{"formula": "SnRbSe2F", "sg": "P21/m", "xc": "evGW0@r²SCAN", "computed bandgap energy [eV]": 2.4}
{"formula": "Al2In2N2PAs", "sg": "Pmm2", "xc": "DFT-HSE06", "volume [Å³/atom]": 18}
{"formula": "AlSr3O", "sg": "Pm-3m", "xc": "LAK", "computed bandgap energy [eV]": 0.0}
{"formula": "chalcopyrite-type CuPN2", "observed": "a = 4.503, c = 7.616 Å (powder X-ray diffraction)", "xc": "DFT-r2SCAN", "unit-cell parameter a [angstrom]": 4.461, "unit cell dimension c [angstrom]": 7.692, "crystallographic density Dx [g/cm³]": 5.318, "average nearest-neighbour interatomic distance [angstrom]": 1.760, "shortest P–neighbor distance in the first coordination shell [angstrom]": 1.648, "maximum first-shell P–neighbour separation r_max [angstrom]": 1.648}
{"formula": "Sc2N", "sg": "R-3m", "xc": "DFT (LDA)", "remark": "doubtful: it includes the strain energy of another functional's geometry", "formation energy [eV/atom]": -1.5}
{"formula": "CuPd2Mg6", "sg": "P-3m1", "xc": "PET-MAD-S 1.6 (machine-learned potential)", "lowest optical phonon frequency at Γ (imaginary shown as negative) [cm⁻¹]": 38.02}
{"formula": "SnZnZr4", "sg": "I422", "xc": "DFT-HSE06", "density of electronic states g(E) within roughly 0.2 eV on either side of the Fermi level [states/eV per atom]": 0.826}
{"formula": "SnSrBa", "sg": "F-43m", "xc": "PET-OMAD-S (machine-learned potential)", "incompressibility [GPa]": 25}
{"formula": "YLaO2BrI", "sg": "Imm2", "xc": "r²SCAN+D3(BJ)-ATM", "volume [Å³/atom]": 23}
{"formula": "CuPt2Sc", "sg": "I4/mmm", "xc": "DFT-r2SCAN", "crystallographic density Dx [g/cm³]": 13.59, "average nearest-neighbour interatomic distance [angstrom]": 2.754, "unit-cell parameter a [angstrom]": 4.028, "unit cell dimension c [angstrom]": 7.512, "⟨d⟩ from the Sc site to its 12 NNs [angstrom]": 2.785}
{"formula": "AuNi5", "sg": "P4/mmm", "xc": "OFR2", "formation energy [eV/atom]": 0.1}
{"formula": "Sn2Au2CaSr", "sg": "P-3m1", "xc": "DFT-HSE06", "volume [Å³/atom]": 26}
{"formula": "MgCdZn3O5", "sg": "R3m", "xc": "MACE-MPA-0+D3(BJ) (machine-learned potential)", "lowest optical phonon frequency at Γ (imaginary shown as negative) [cm⁻¹]": 39.24}
{"formula": "AlCuMg2", "sg": "Amm2", "xc": "DFT-HSE06", "density of electronic states g(E) within roughly 0.2 eV on either side of the Fermi level [states/eV per atom]": 0.263, "average vF [10⁵ m/s]": 9.987}
{"formula": "Nb5TaN6", "sg": "P-62m", "xc": "rMS-RPBEl", "density of electronic states g(E) within roughly 0.4 eV on either side of the Fermi level [states/eV per atom]": 0.203}
{"formula": "SrSnP2O8", "sg": "P-3", "xc": "DFT-HSE06", "remark": "without LO-TO splitting", "highest Γ-point phonon frequency [cm⁻¹]": 1212}
{"formula": "CdI2-type NiO2", "case": "[1-100] axis strained uniaxially by +0.75%", "xc": "DFT (LDA)", "computed direct gap Eg,dir [eV]": 0.954}
{"formula": "Ga2CdSiO6", "sg": "R3", "xc": "DFT-PBEsol", "elastic constant C44 [GPa]": 54.04, "maximum zone-centre vibrational frequency of the computational cell [cm⁻¹]": 727.3, "ν (Hill average)": 0.337, "longitudinal sound velocity vl (polycrystalline) [km/s]": 6.939, "vt (polycrystal) [km/s]": 3.441, "Debye temperature derived from elastic moduli [K]": 534.1}
{"formula": "KCoO2", "sg": "P4/nmm", "xc": "DFT-r2SCAN", "remark": "not the ground state; without LO-TO splitting", "highest Γ-point phonon frequency [cm⁻¹]": 780}
{"formula": "PbK2GeBr6", "sg": "R3", "case": "pressure: 1.5 GPa", "xc": "DFT-HSE06", "remark": "without LO-TO splitting", "highest Γ-point phonon frequency [cm⁻¹]": 163}
{"formula": "Mg2CdZnS4", "sg": "I-42m", "xc": "PBEsol+D3(BJ)+U", "volume [Å³/atom]": 21}
{"formula": "wurtzite ZnTe", "sg": "P63mc", "case": "at 1 GPa", "observed": "ZnTe (P63mc): band gap 2.3 eV (nanostructure, micro-photoluminescence of single nanowires at room temperature)", "xc": "DFT-HSE06", "computed bandgap energy [eV]": 2.4}
{"formula": "GaInNa2H4", "sg": "Amm2", "case": "[001] axis strained uniaxially by +0.8%", "xc": "SOGGA11", "remark": "doubtful: the k-mesh, or the interpolation on it, may be too coarse", "mean high-frequency relative permittivity": 7.784}
{"formula": "Ti2NbTaC2", "sg": "P3m1", "xc": "DFT-r2SCAN", "volume [Å³/atom]": 13}